At the HSE06 level, neutral V_{In} (site 1 of 2) in ordered Cs0.5K0.5InI2 in No. 10 (supercell of 32 atoms) shows a calculated max. energy gap near EF of 2.789 eV, a calculated energy separation between the highest filled and lowest empty states of 0.000 eV, a total spin magnetic moment of the cell of 1 μB and a maximum site-projected spin moment of 0.078 μB. At the PBE0-1/3 level, neutral P_{V} (site 2 of 2) in VPO4F in No. 2 (supercell of 28 atoms) (remark: doubtful: the run may have ended in a false, metastable or unconverged electronic or spin state) shows a calculated max. energy gap near EF of 1.865 eV, a calculated energy separation between the highest filled and lowest empty states of 0.474 eV and a maximum site-projected spin moment of 1.271 μB. According to HSE06, Ca3Zr3Te3S2O16 in P1 (middle pair) has a calculated max. energy gap near EF of 2.910 eV, a calculated energy separation between the highest filled and lowest empty states of 2.910 eV and an energy of the pair relative to the two isolated defects of -0.130 eV. In experiments on bulk Sr2SnO4 (Cmce), the optical gap is 4.6 eV (roughly, at an unstated temperature, by optical absorption). According to r2SCAN, the (110) surface of Sr2SnO4 in Cmce (13.0 Å film) has a calculated minimum vertical band gap of 2.996 eV.